Calculated properties

Crystal	Symmetry	Case	Theory	Result	expt.
Na2MoO4	Fddd	-	r2SCAN meta-GGA	atomic volume 14.9 Å³ per atom	Na2MoO4 (Fd-3m): volume = 13.50 Å³/atom (298 K, diffraction)
Y2NF	R-3m, No. 166	-	r2SCAN meta-GGA	atomic volume 16.9 Å³ per atom	-
AgFeSe2	Ibam	-	HSE06 hybrid DFT	computed smallest direct band-gap energy Eg,dir 1.96 eV; computed Eg (with SOC) 1.75 eV	AgFeSe2 (phase not stated): band gap = 0.23 eV
ErPt2	Fd-3m	(100) surface	r2SCAN meta-GGA	surface energy per unit area 1.60 J m⁻²	-